First-principles data

DFT (r2SCAN) gives monoclinic cesium gold scandium hydride (Cs2AuScH6) (Cm, no. 8) a static k value of 7.1. WC gives Ti2ZnN MAX phase (remark: doubtful: it includes the strain energy of another functional's geometry) a formation energy of -1.24 eV per atom. DFT (r2SCAN) predicts that c-BN (-1.5% [111] uniaxial strain) has an elastic strain energy of 4.455 meV atom⁻¹ and a stress along the uniaxial loading direction (positive for tension) of -15.72 GPa. DFT (r2SCAN) predicts that tetragonal copper zinc tin sulfide (Cu2ZnSnS4) (I-42m, no. 121) has a volume of 19.8 Å³ per atom. In experiments on Cu2ZnSnS4 (I-4), the volume is 20.02 Å³/atom (293 K, diffraction). GFN1-xTB (tight binding) predicts that orthorhombic CGe7 (Pmm2, no. 25) has a density of states within about 0.2 eV of the Fermi energy of 0.059 states/eV per atom. r²SCAN+rVV10 predicts that monoclinic lead oxide (Pb3O4) (P2_1/c, no. 14) (in the Sn3O4 lattice) (remark: without LO-TO splitting) has a highest-frequency Γ mode without LO–TO splitting of 649 cm^-1. In the lab, unstrained Pb3O4 (minium, P42/mbc) shows a highest zone-centre phonon of 548 cm⁻¹ (powder, 295 K, micro-Raman). DFT (PBEsol) gives cubic Nb-Fe-Pd compound NbFe4Pd (F-43m, no. 216) an elastic modulus C44 of 131.6 GPa, a largest on-site spin moment of 1.695 Bohr magnetons, a ν_VRH of 0.276, an isotropic aggregate V_P of 6.282 km s⁻¹, a transverse acoustic velocity v_T in polycrystalline form of 3.497 km s⁻¹ and a Debye temperature from elastic wave velocities of 502.6 K. hybrid DFT (HSE06) gives Li4S3OH4 (Pm) a volume of 13.5 Å³ per atom. DFT (PBEsol) gives tetragonal Ba2TlSbO6 (I4/m, no. 87) (P = 12 GPa) a volume of 13.7 Å³ per atom. SOGGA predicts that tetragonal Ti-Nb-Mo-Cu compound TiNbMoCu5 (P4/mmm, no. 123) has a density of states within about 0.2 eV of the Fermi energy of 0.843 states/eV per atom. HLE16 predicts that tetragonal cadmium gallium selenide (CdGa2Se4) (P-42m, no. 111) has a computed bandgap of 1.81 eV. In experiments on CdGa2Se4 (defect chalcopyrite, I-4), the band gap is 2.43 eV (298 K). hybrid DFT (HSE06) predicts that cubic iron osmium rhodium germanide (FeOsRhGe) (F-43m, no. 216) (remark: without LO-TO splitting) has a highest-frequency Γ mode without LO–TO splitting of 244 cm^-1.